DFT results

Cu6ZnAl6 (Immm) by r2SCAN → volume 13.8 Å³ per atom
Bi₄CaO₈ (#2) by HSE06 → bulk modulus in HSE06 78 GPa, shear modulus in HSE06 24 GPa, Young's modulus in HSE06 66 GPa
CdI2-type Cl₂Mg by r²SCAN+rVV10 → shear modulus 14 GPa, Young's modulus 35 GPa
Fe₂P₂Rb (#139) by HSE06 → calculated least direct gap 1.54 eV
Ba5Pd6 (Cmmm) by r2SCAN → energy of formation -0.57 eV per atom
Ca2PaP3 (C2/m) by HSE06 → calculated least direct gap 1.64 eV
Ta2Nb3C4 (C2/m), interstitial Ni by r2SCAN → binding energy of one added Ni atom -1.80 eV, volume that one added Ni atom takes up 11.5 Å³, change of the cell's net moment with one Ni atom added 0.00 μB
AsNiRh (#99) by r2SCAN → energy of formation -0.21 eV per atom
chalcopyrite MgSnAs2 (I-42d) by r2SCAN → electronic permittivity by r2SCAN 9.63
O₉Se₃Tl₂ (#14) by r2SCAN → bulk modulus 17 GPa
C₃Tl₂Zr₅(01-18) slab (#166) by r2SCAN → surface energy 1.88 J/m²
rock-salt InN (Fm-3m) by r²SCAN+rVV10 → volume 12.5 Å³ per atom [measured: InN (P63mc): volume 15.39 Å³/atom (diffraction)]
In₄Se₈Sn (#81) by r²SCAN+rVV10 → bulk modulus 29 GPa
F₈Na₅Tl(101) slab (#71) by band alignment in G0W0 (on r²SCAN's bands) → ionisation energy by G0W0 at the most stable face 8.85 eV, electron affinity by G0W0 1.03 eV
RhSr₃Zn₃ (#12) by r²SCAN+rVV10 → bulk modulus 36 GPa
Rb2PtC2 (P-3m1) by r2SCAN → volume 26.3 Å³ per atom [measured: volume 26.08 Å³/atom (diffraction)]
Ca₃O₆U (#148) by HSE06 → net moment 0.00 μB per atom
AlCu₂Se₃ (#9) by r²SCAN+rVV10 → net moment 0.00 μB per atom
Fe3Co2Ga3 (R3m) by r2SCAN → density 8.48 g/cm³, energy above competing phases 120 meV/atom, cohesive energy 4.06 eV/atom, states at Fermi level 0.52 per eV per atom
Cu₂K₂S₄Zr (#12), neutral missing S atom by r²SCANh → change of the net moment by a vacancy 0.00 μB
Ca₃Pt₂Si₂ (#57) by r2SCAN → density 6.29 g/cm³, energy above competing phases -12 meV/atom, cohesive energy 4.84 eV/atom, states at Fermi level 0.35 per eV per atom
AlCdCuTe₃ (#8) by an optimally tuned hybrid with spin-orbit coupling → calculated band gap 1.72 eV
La₃N₁₁Si₆ (#100) by G0W0@r²SCAN → calculated band gap by G0W0 4.99 eV
As₁₆Ba₁₂MoNa₁₅ (#1) by r²SCANh → volume 28.9 Å³ per atom
Co₃MnSi₄ (#146) by r2SCAN → density 6.62 g/cm³, energy above competing phases 33 meV/atom, cohesive energy 4.91 eV/atom, states at Fermi level 0.07 per eV per atom
Sc2Ti3O9 (C2/m), gap: HSE06, wavelength: 589, thickness: 500 by r²SCAN+rVV10 with independent particles and HSE06's gap, at long wavelengths → long-wave refractive index by independent particles 2.28, long-wave birefringence by independent particles 0.114
CuGa₂Nb (#123) by r²SCAN+rVV10 → net moment 0.00 μB per atom
Al₃Ga₂₈O₄₈Sb (#1) by HSE06 → density 5.73 g/cm³
NiP₄Si₃ (#121) by r²SCAN+rVV10 → net moment 0.00 μB per atom
CuGe₄Zr₂ (#63) by r2SCAN → elongation of the equilibrium shape 1.07, flatness of the equilibrium shape 1.054, share of the equilibrium shape on its main form of face 25 %, mean surface energy of the equilibrium shape 1.43 J/m², formation energy of a 5 nm particle -0.368 eV per atom, sphericity of the equilibrium shape 0.94
AgZn2InTe4 (Pm) by the study of doping limits (r²SCAN+rVV10, against HSE06's band edges) → p-type doping limit above the valence-band top -0.08 eV, n-type doping limit below the conduction-band bottom 0.39 eV
Ca₂O₇V₂ (#12) by r²SCAN+U → swelling on filling with Li -0.9 %, mean voltage on filling with Li 1.61 V, energy above rivals once filled with Li 72 meV per atom, Li atoms taken up per formula unit 2, mean binding energy of Li in the voids 1.61 eV